First-principles data

[r²SCAN] FeSnZr [I4/mcm], random alloy (remark: The cell didn't keep the structure that is given, since it was strained by 4%, so its values are those of a distorted form): atomic volume = 18.9 Å³/atom
[r²SCAN] ZrVP [#62]: atomic volume = 15.3 Å³/atom [experiment: volume 15.39 Å³/atom (diffraction)]
[r²SCAN] Sn0.738Zr0.262O2 [P42/mnm], random alloy: atomic volume = 12.3 Å³/atom
[r2SCAN+rVV10] Hf0.762Cr0.238Se2 [#164], disordered solid solution: atomic volume = 24.0 Å³/atom